Computed values

Task: estimate the DFT-PBE result for rock-salt potassium fluoride(001) (film thickness 10.8 Å).
Answer: electron affinity χ 0.8 eV

Task: estimate the DFT-PBE result for Cd3S2Se(11-20) (P3m1) (film thickness 4.3 Å).
Answer: electron affinity χ 3.9 eV

Q: What does DFT-HSE06 give for the (110) face of gallium antimonide (GaSb) (film thickness 4.3 Å)?
A: The electron affinity χ is 3.6 eV.
Experimentally, the (110) surface of GaSb (F-43m) has an electron affinity of 4.06 eV (single crystal, (110) face, photoelectric threshold minus gap).

Task: estimate the DFT-PBE result for ordered HgS0.5Se0.5(010) (Cm) (film thickness 10.6 Å).
Answer: electron affinity χ 4.7 eV

Q: What does PBE+D4 give for a (100) slab of MgTe3Zn2 (t_film ≈ 11 Å, surface ∥ parent {110}_cubic)?
A: The electron affinity χ is 3.3 eV.

Task: estimate the PBE+D4 result for a 2D form of Bi3SbTe6 (Cm) (2-layer slab) (remark: doubtful).
Answer: electron affinity χ 4.5 eV

Q: What does DFT-PBEsol give for a 2D form of tungsten diselenide (WSe2)?
A: The electron affinity χ is 3.5 eV.

Q: What does DFT-r2SCAN give for the (111) face of diamond (carbon) (d_slab = 10.3 Å, hydrogen termination)?
A: The electron affinity χ is 0.5 eV.

Task: estimate the DFT-PBEsol result for ordered Ga0.5Al0.5N(11-20) (P3m1) (film thickness 9.4 Å).
Answer: electron affinity χ 3.5 eV

Q: What does r²SCAN+D3(BJ) give for a 2D form of BiSbTe3 (R3m) (3-layer slab) (remark: doubtful)?
A: The electron affinity χ is 4.4 eV.

Task: estimate the PBE+D3(BJ) result for a sheet of InGa5Se6 (Cm) (1 layer).
Answer: electron affinity χ 3.9 eV

Q: What does PBE0@PBE give for ordered Mg0.5Zn0.5O(110) (P4/mmm) (film thickness 6.4 Å)?
A: The electron affinity χ is 2.8 eV.

Task: estimate the rev-vdW-DF2 result for a 2D form of GeS2Sb2Te2 (R3m) (thickness 1 layer) (remark: doubtful).
Answer: electron affinity χ 5.6 eV

Task: estimate the r²SCAN+D3(BJ) result for a sheet of Sb2Se2Te (R3m) (1 layer) (remark: doubtful).
Answer: electron affinity χ 4.7 eV

Q: What does DFT-r2SCAN give for O4TiV(100) (P-421m) (film thickness 9.1 Å)?
A: The electron affinity χ is 5.5 eV.

Task: estimate the DFT-r2SCAN result for the (11-20) surface of InGaZnO4 (R3m) (6.7 Å film).
Answer: electron affinity χ 4.4 eV

Task: estimate the DFT-PBEsol result for CdS3Sn(11-20) (R-3) (film thickness 9.9 Å).
Answer: electron affinity χ 5.2 eV

Task: estimate the HSE06@PBE result for a 2D form of CdMoO6Te (P-421m) (2-layer slab).
Answer: electron affinity χ 4.3 eV

Q: What does DFT-r2SCAN give for C2SiTa(11-20) (R3m) (film thickness 6.4 Å)?
A: The electron affinity χ is 4.0 eV.

Q: What does WC give for ordered Ge0.5Si0.5O2(100) (Cmmm) (film thickness 9.1 Å)?
A: The electron affinity χ is 5.3 eV.

Task: estimate the DFT-r2SCAN result for ClFTi(11-20) (P63/mmc) (film thickness 6.1 Å) (remark: doubtful).
Answer: electron affinity χ 3.9 eV

Task: estimate the DFT (LDA) result for tetragonal hafnium dioxide(100) (film thickness 5.3 Å).
Answer: electron affinity χ 2.4 eV
In the lab, HfO2 (phase not stated) shows an electron affinity of 2.5 eV.

Q: What does DFT-PBE give for ordered Li2S0.5Se0.5(11-20) (R-3m) (film thickness 10.4 Å)?
A: The electron affinity χ is 2.1 eV.

Task: estimate the rev-vdW-DF2 result for a 2D form of 2H-molybdenum ditelluride (P63/mmc) (thickness 1 layer).
Answer: electron affinity χ 4.0 eV
As measured, MoTe2 (P63/mmc) has an electron affinity of 4.14 eV (film, 5.6 nm, UPS valence edge combined with the Tauc gap).

Task: estimate the PBE+D3(BJ) result for the (11-20) surface of SiPb (P63mc) (8.8 Å film).
Answer: electron affinity χ 4.1 eV

Task: estimate the DFT-PBE result for a (110) slab of LiN3Si2 (roughly 9 angstroms thick, using the ordered phase's crystallographic axes, outermost lithium atoms replaced by sodium).
Answer: electron affinity χ 1.2 eV

Task: estimate the DFT-PBEsol result for a 2D form of molybdenum diselenide (MoSe2).
Answer: electron affinity χ 3.8 eV

Task: estimate the PW91 result for C2SiTi(11-20) (P3m1) (film thickness 8.1 Å).
Answer: electron affinity χ 3.4 eV

Q: What does HSE06@PBE give for GaIn2P3(010) (Imm2) (film thickness 12.1 Å)?
A: The electron affinity χ is 3.7 eV.

Task: estimate the r²SCAN+D3(BJ) result for a sheet of BiTeCl (P63mc) (3 layers) (remark: doubtful).
Answer: electron affinity χ 6.7 eV

Task: estimate the DFT-PBEsol result for AlBP2(11-20) (P3m1) (film thickness 13.9 Å).
Answer: electron affinity χ 4.2 eV

Q: What does rVV10 give for a 2D form of SeTeW (P-3m1) (thickness 1 layer) (remark: doubtful)?
A: The electron affinity χ is 4.1 eV.